| formula | symmetry | case | method | B0 [GPa] | experiment |
|---|---|---|---|---|---|
| CsAgO | #139 | lattice fixed to that of CsAuO | PBEsol | 25 | - |
| Ni5Cu | #187 | - | PBEsol | 217 | - |
| Sc6TeSe4 | #12 | - | PBEsol | 77 | - |
| B2 TiCo | #221 | - | PBEsol | 178 | bulk modulus 154 GPa |